Computed values

Formula; Symmetry; Case; Theory; Remark; Result; measured
MgC2; P42/mnm; -; r2SCAN+rVV10; -; calculated minimum direct band gap 3.195 eV; -
BaAl2O4; P6322; +1.8% shear strain between [1-100] and [0001]; r²SCAN; -; calculated minimum direct band gap 4.717 eV; BaAl2O4 (P63): optical gap 6.5 eV (roughly, at 10 K, by ultraviolet excitation spectroscopy, on a powder)
Ac₃H₃I₂ClBr₃; Cm; -; HISS+SOC; -; calculated minimum direct band gap 5.259 eV; -
tetracyanoethylene (C₆N₄); P2₁/c; at p = 0.5 GPa; HSE06+D3(BJ); -; calculated minimum direct band gap 3.179 eV; -
Mg2PdO4; Cmmm; -; HSE06; -; calculated minimum direct band gap 3.514 eV; -
MgCdHg₄Te₆; P3m1; +1.5% biaxial strain in (0001), no Poisson relaxation; HSE06; -; "calculated minimum direct band gap 0.340 eV; elastic strain energy 4.547 meV per atom; half-trace of the in-plane stress tensor (compression negative) 1.391 GPa"; -
ScAl4N5; I-4m2; -2.25% uniaxial strain along [100]; PBEsol; -; calculated minimum direct band gap 2.448 eV; Al0.8Sc0.2N (alloy, P63mc): band gap 5.0 eV (film, absorption edge from spectroscopic ellipsometry)
BaSrS₂O₈; R3̄; -; vdW-DF-cx; -; calculated minimum direct band gap 5.857 eV; -
Cs₂ScInI₄Br₂; P1̄; -; HSE06; -; calculated minimum direct band gap 2.922 eV; -
Tl₂Au₂Se₃S; Amm2; +2.4% uniaxial deformation along [010], cell otherwise fixed; HISS; doubtful; calculated minimum direct band gap 1.503 eV; -
K₂TeI₄; I4/mmm; -; RS-DDH; -; calculated minimum direct band gap 3.062 eV; -
GaS; R-3m; -1.5% uniaxial strain along [0001]; LDA; -; calculated minimum direct band gap 1.307 eV; GaS (3-layer polytype, R-3m): band gap 2.55 eV (film, room-temperature photoluminescence)
Ga2Al2N3P; Cmm2; -; AM05; -; calculated minimum direct band gap 0.242 eV; -
zinc-blende ZnS; F4̄3m; [110] axis strained uniaxially by +2%; mTASK; -; calculated minimum direct band gap 4.037 eV; unstrained ZnS (β, F-43m): band gap 3.54 eV (300 K)
Cd₂Hg₂ZnSe₅; Cm; ε_biax = +1.5% in the (001) plane; HSE06; -; "calculated minimum direct band gap 0.821 eV; elastic strain energy 2.487 meV per atom; half-trace of the in-plane stress tensor (compression negative) 0.948 GPa"; -
MgSiO3; Ibam; -; r²SCAN; -; calculated minimum direct band gap 5.407 eV; MgSiO3 (enstatite, Pbca): band gap 8.8 eV (300 K, normal-incidence specular reflectance)